{"compound": "Co1 Fe2", "space_group": "Fmmm, orthorhombic", "method": "GGA-PBEsol", "magnetic moment per atom [Bohr magnetons per atom]": 2.3}
{"compound": "Heusler ZrCo2Sn", "space_group": "Fm-3m", "method": "DFT-LDA", "remark": "doubtful: the smearing may have much effect on the result", "magnetic moment per atom [Bohr magnetons per atom]": 0.4, "measured": "saturation moment per atom = 0.45 μB (polycrystal, SQUID magnetometry)"}
{"compound": "Fe1 Hf1 K1 La1 O6", "space_group": "F-43m, cubic", "method": "MS2", "magnetic moment per atom [Bohr magnetons per atom]": 0.2}
{"compound": "Bi3 O14 V5", "space_group": "Cm, monoclinic", "method": "PBE+U", "magnetic moment per atom [Bohr magnetons per atom]": 0.1}
{"compound": "Co2 Mn1 Ni2 Pt2 Ru1", "space_group": "P4/mmm, tetragonal", "system": "biaxially strained by -3.6% in the (001) plane", "method": "GGA-PBE", "magnetic moment per atom [Bohr magnetons per atom]": 1.1}
{"compound": "MnCoSn2", "space_group": "Fm-3m", "system": "-1.6% biaxial strain in the (111) plane", "method": "GGA-PBEsol", "remark": "not the ground state", "magnetic moment per atom [Bohr magnetons per atom]": 0.8}
{"compound": "Ba1 Co3 O6 Sr2", "space_group": "P6_322, hexagonal", "method": "PBE+U", "magnetic moment per atom [Bohr magnetons per atom]": 0.8}
{"compound": "Cu1 N2 Rb1 Sc1", "space_group": "P-4m2, tetragonal", "method": "HSE06 hybrid DFT", "magnetic moment per atom [Bohr magnetons per atom]": 0.2}
{"compound": "Fe1 O6 Os1 Sr2", "space_group": "P4/mmm, tetragonal", "method": "GGA-PBEsol", "magnetic moment per atom [Bohr magnetons per atom]": 0.5}
{"compound": "F3 Fe1 Na1", "space_group": "Cmcm, orthorhombic", "system": "biaxially strained by +0.5% in the (010) plane", "method": "GGA-PBE", "magnetic moment per atom [Bohr magnetons per atom]": 0.8}
{"compound": "Bi2 Co1 Fe1 O6", "space_group": "R3, rhombohedral", "method": "RPBE", "magnetic moment per atom [Bohr magnetons per atom]": 0.5}
{"compound": "Co2 Cu2 Ni1", "space_group": "Immm, orthorhombic", "method": "WC", "magnetic moment per atom [Bohr magnetons per atom]": 0.7}
{"compound": "Fe3 In1 Rh4", "space_group": "Pmmm, orthorhombic", "method": "GGA-PBE", "magnetic moment per atom [Bohr magnetons per atom]": 1.6}
{"compound": "Fe1 Pt1", "space_group": "Pm-3m, cubic", "method": "GGA-PBE", "remark": "not the ground state", "magnetic moment per atom [Bohr magnetons per atom]": 1.7, "measured": "Fe1 Pt1 (P4/mmm): saturation moment per atom = 1.7 μB (magnetization)"}
{"compound": "Re1 S4 Ta1", "space_group": "P-6m2, hexagonal", "method": "GGA-PBEsol", "magnetic moment per atom [Bohr magnetons per atom]": 0.0}
{"compound": "Sr2MnO4", "space_group": "I4/mmm", "method": "WC", "magnetic moment per atom [Bohr magnetons per atom]": 0.0}
{"compound": "LaPdFeGe2", "space_group": "F222", "system": "-1.6% biaxial strain in the (001) plane", "method": "GGA-PBE", "magnetic moment per atom [Bohr magnetons per atom]": 0.0}
{"compound": "Ho2 O2 Te1", "space_group": "P-3m1, trigonal", "method": "GGA-PBEsol", "magnetic moment per atom [Bohr magnetons per atom]": 1.5}
{"compound": "Al3 Mn1", "space_group": "Pm-3m, cubic", "method": "DFT-LDA", "magnetic moment per atom [Bohr magnetons per atom]": 0.5}
{"compound": "Fe4 Nb2 Sc2 Si7", "space_group": "I4/mmm, tetragonal", "method": "GGA-PBE", "magnetic moment per atom [Bohr magnetons per atom]": 0.1}
{"compound": "Cl6 Co1 Rb2 Zn1", "space_group": "P-3m1, trigonal", "method": "r2SCAN meta-GGA", "magnetic moment per atom [Bohr magnetons per atom]": 0.3}
{"compound": "O24 Sn11 V1", "space_group": "Pmm2, orthorhombic", "method": "r2SCAN meta-GGA", "magnetic moment per atom [Bohr magnetons per atom]": 0.0}
{"compound": "Co3Ag3Sb2", "space_group": "P4mm", "method": "r2SCAN meta-GGA", "magnetic moment per atom [Bohr magnetons per atom]": 0.6}
{"compound": "F4 Mn1 Sr1", "space_group": "I4/mcm, tetragonal", "method": "GGA-PBE", "magnetic moment per atom [Bohr magnetons per atom]": 0.8}